Simulation summary

r2SCAN+U run on InGa₂MoO₆ (C2/c, no. 15) (remark: without LO-TO splitting) finished: maximum zone-center phonon frequency (no LO-TO splitting) = 727 cm^-1
r2SCAN+rVV10 run on monoammine lithium borohydride (Li(NH₃)BH₄) (Pnma, no. 62) (remark: has imaginary modes; without LO-TO splitting) finished: maximum zone-center phonon frequency (no LO-TO splitting) = 3552 cm^-1
DFT (r2SCAN) run on LaTaO4 (Pbca) (remark: has imaginary modes; without LO-TO splitting) finished: maximum zone-center phonon frequency (no LO-TO splitting) = 914 cm^-1 [experiment: LaTaO4 (P21/c): highest zone-centre phonon 832 cm⁻¹ (polycrystal, 97.5% dense, infrared reflectivity fit)]
DFT (r2SCAN) run on silver aluminium oxide (AgAlO₂) (R3m, no. 160) (remark: has imaginary modes; without LO-TO splitting) finished: maximum zone-center phonon frequency (no LO-TO splitting) = 680 cm^-1 [experiment: AgAlO2 (3-layer polytype, R-3m): highest zone-centre phonon 711 cm⁻¹ (powder, Raman)]
DFT (r2SCAN) run on AgGaO2 (R3m) (remark: has imaginary modes; without LO-TO splitting) finished: maximum zone-center phonon frequency (no LO-TO splitting) = 622 cm^-1 [experiment: AgGaO2 (3-layer polytype, R-3m): highest zone-centre phonon 674 cm⁻¹ (powder, Raman)]
DFT (r2SCAN) run on Ba₂OsH₆ (Fm3̄m, no. 225) (remark: without LO-TO splitting) finished: maximum zone-center phonon frequency (no LO-TO splitting) = 1857 cm^-1
r2SCAN+rVV10 run on dicesium telluride (Cs₂Te) (Pnma, no. 62) (remark: without LO-TO splitting) finished: maximum zone-center phonon frequency (no LO-TO splitting) = 91 cm^-1
DFT (r2SCAN) run on quadruple perovskite AgCu₃V₄O₁₂ (remark: has imaginary modes; without LO-TO splitting) finished: maximum zone-center phonon frequency (no LO-TO splitting) = 577 cm^-1
DFT (r2SCAN) run on barium rhenium hydride (BaReH₉) (P6₃/mmc, no. 194) (remark: without LO-TO splitting) finished: maximum zone-center phonon frequency (no LO-TO splitting) = 2130 cm^-1 [experiment: highest zone-centre phonon 1991 cm⁻¹ (powder, Raman spectroscopy)]
r2SCAN+rVV10 run on Ba₂BeP₂ (Ibam, no. 72) (remark: without LO-TO splitting) finished: maximum zone-center phonon frequency (no LO-TO splitting) = 442 cm^-1
DFT (r2SCAN) run on CsV₃O₆(SeO₃)₂ (P6₃, no. 173) (remark: without LO-TO splitting) finished: maximum zone-center phonon frequency (no LO-TO splitting) = 973 cm^-1
r2SCAN+U run on NaZr₂VF₁₁ (C2/m, no. 12) (remark: has imaginary modes; without LO-TO splitting) finished: maximum zone-center phonon frequency (no LO-TO splitting) = 624 cm^-1